marcasite-type ruthenium diantimonide in Pnnm by r2SCAN-L => atomic volume 21.9 A^3/atom [observed: volume 21.05 Å³/atom (diffraction)]
hexagonal Laves phase HfAl2 by HSE06+D3 => atomic volume 16.5 A^3/atom
Rh2S3 in Pbcn by r2SCAN => atomic volume 15.8 A^3/atom [observed: volume 15.54 Å³/atom (diffraction)]
Cd2SiO4 in Fddd by LAK => atomic volume 12.9 A^3/atom
monoclinic Pb2VO2(SeO3)2Cl in P2_1 by RPBE (remark: it relaxed far from the starting structure) => atomic volume 19.8 A^3/atom [observed: volume 15.75 Å³/atom (293 K, diffraction)]
fluorite calcium difluoride by AM05 => atomic volume 13.5 A^3/atom [observed: volume 13.58 Å³/atom (diffraction)]
cubic CaTiO3 in Pm-3m by PET-OMat (a learned potential that was trained on PBE), at its own relaxed structure and not DFT's => atomic volume 11.8 A^3/atom [observed: CaTiO3 (Pnma): volume 11.18 Å³/atom (diffraction)]
orthorhombic Swarts reagent (SbF3) in Ama2 by r2SCAN0 => atomic volume 16.4 A^3/atom [observed: volume 16.76 Å³/atom (diffraction)]
monoclinic potassium chlorate(V) by HSE06 => atomic volume 18.2 A^3/atom [observed: volume 17.05 Å³/atom (diffraction)]
Cs in Fm-3m by PBE0 => atomic volume 121.9 A^3/atom [observed: Cs (Im-3m): volume 111.66 Å³/atom (78 K, diffraction)]
alpha-moly disilicide by r2SCANh => atomic volume 13.2 A^3/atom [observed: volume 13.42 Å³/atom (diffraction)]
orthorhombic Cs3Cu2I5 in Pnma by vdW-DF2 => atomic volume 46.5 A^3/atom [observed: volume 42.57 Å³/atom (diffraction)]
monoclinic Cs2ZnGe3S8 in P2_1/c by optB88-vdW (remark: it relaxed far from the starting structure) => atomic volume 27.5 A^3/atom [observed: volume 27.55 Å³/atom (293 K, diffraction)]
full-Heusler Ni2HfSn in Fm-3m by BLYP => atomic volume 16.2 A^3/atom [observed: volume 15.19 Å³/atom (diffraction)]
Pb3Bi(PO4)3 in Cc by HSEsol => atomic volume 14.6 A^3/atom
scheelite SrWO4 in I41/a by r2SCAN+rVV10 => atomic volume 14.4 A^3/atom